Computed values

According to SCAN, YSc3InN5 (space group Imm2) has a volume of 12.3 A^3/atom.

According to DFT-PBE, Ag9NiSn3 (space group P31m) has a magnetization M of 0.00 Bohr magnetons per atom.

At the HSE06+D3(BJ) level, Mg₃SeTe₂ (space group Imm2) (+1.5% [100] uniaxial strain) shows a computed energy band gap of 3.07 eV.

According to SevenNet-0+D3(BJ) (machine-learned potential), Al₂AsP (space group R3m) has a volume of 21.5 A^3/atom.

According to PBE+D3(BJ), 2H ε-gallium monoselenide has a lattice parameter along the a axis of 3.774 Å, a lattice parameter c of 15.84 Å, a calculated density of 5.055 g/cc, a mean NN distance of 2.460 Å and a min. NN distance for Ga of 2.443 Å. In the lab, it shows a = 3.75, c = 15.9 Å (ε). In the lab, GaSe (hexagonal, layered) shows a density of 5.03 g/cm³.

According to HSE06@PBE, PtS₄Zr (space group C2/m) (biaxially strained by -1.5% in the (100) plane) has a computed minimum vertical band gap of 1.460 eV.

According to DFT-PBEsol, CoFeNi₂ (space group Pmmm) (-3% biaxial strain in (001), no Poisson relaxation) has a mean NN distance of 2.367 Å, a distance from nickel to the closest atom in its first coordination shell of 2.367 Å and a d_max from Ni to its first coordination shell of 2.481 Å.

At the DFT-PBEsol level, bismuth antimonide (space group R3m) shows a computed energy band gap of 0.00 eV.

At the DFT (LDA) level, 2H-tungsten(IV) selenide shows a volume of 19.5 A^3/atom. As measured, it has a volume of 20.15 Å³/atom (diffraction).

At the LAK level, Ba₂O₆ScTa (space group Pmm2) (-3% biaxial strain in (010), no Poisson relaxation) (remark: doubtful) shows a reciprocal of the direction-averaged inverse hole effective mass of 1.666 m_e.

According to DFT (LDA), manganese(IV) oxide (space group Pnnm) has a density of states within about 0.2 eV of the Fermi energy of 0.357 states/eV per atom and a largest on-site spin moment of 2.141 Bohr magnetons. Experimentally, MnO2 (rutile, P42/mnm) has an ordered moment of 2.34 μB (for Mn, neutron scattering).

According to r2SCAN+rVV10, BAlAsBi (space group P3m1) has a computed energy band gap of 0.19 eV.